| Formula | Space group | System | Theory | Remark | Highest-frequency Γ mode without LO–TO splitting [cm⁻¹] | measured |
|---|---|---|---|---|---|---|
| As1 Ga2 P1 | P-4m2 | - | r²SCAN | without LO-TO splitting | 367 | - |
| Cu2 Mg3 Pt3 | Immm | - | PET-OMat-S (machine-learned potential) | without LO-TO splitting | 309 | - |
| carbon bisulfide | Pnma | - | rVV10 | without LO-TO splitting | 1499 | CS2 (Cmce): highest zone-centre phonon = 1530 cm⁻¹ (ATR infrared) |
| As3 Rb1 Zn4 | P4/mmm | (001) biaxial strain, ε = +1% | r²SCAN | without LO-TO splitting | 228 | - |
| Ir8 Ru1 | I4/mmm | - | MACE-MPA-0 (machine-learned potential) | without LO-TO splitting | 189 | - |
| Au1 Mg1 Y2 | Fm-3m | - | r²SCAN | without LO-TO splitting | 239 | - |
| Co4 Ni1 Ru3 | Pm | - | MACE-MPA-0 (machine-learned potential) | without LO-TO splitting | 220 | - |
| Hg5 Pb1 Se6 | C2/m | - | BEEF-vdW | without LO-TO splitting | 176 | - |
| Cs1 H4 Rb1 Zn1 | Cmcm | - | PET-OMat-S (machine-learned potential) | without LO-TO splitting | 1179 | - |
| As1 Au3 S4 | Pmn21 | - | PET-MAD-S 1.6 (machine-learned potential) | without LO-TO splitting | 399 | - |
| Nb3 V1 | Cmcm | - | SevenNet-0 (machine-learned potential) | without LO-TO splitting | 172 | - |
| Cd1 In1 Li2 | F-43m | - | r²SCAN | without LO-TO splitting | 314 | - |
| In1 Pd1 Sb4 | P4/mmm | - | SevenNet-l3i5 (machine-learned potential) | doubtful: it relaxed to a cell whose proportions differ from the given one's by over 8%; without LO-TO splitting | 129 | - |
| Lu2N | P63mc | - | PET-OMat-S (machine-learned potential) | without LO-TO splitting | 365 | - |
| C3 Mo1 Si1 Ti1 | P3m1 | - | GGA-PBEsol | without LO-TO splitting | 768 | - |
| Cr2 N4 Ta1 Ti1 | Cm | - | PET-OMat-S (machine-learned potential) | without LO-TO splitting | 591 | - |